Computed values

Q: What does PBEsol give for Ta2WCN2 (space group Pm)?
A: The average volume per atom is 11.2 Å^3/atom.

Q: What does rVV10 give for SnGeBr2I2 (space group P2/m)?
A: The average volume per atom is 35.4 Å^3/atom.

Q: What does EAM (force field) give for D019 Zr3Al?
A: The average volume per atom is 22.3 Å^3/atom.
In experiments on Zr3Al (Pm-3m), the volume is 21.18 Å³/atom (diffraction).

Q: What does AM05 give for rock salt MgSe?
A: The average volume per atom is 20.4 Å^3/atom.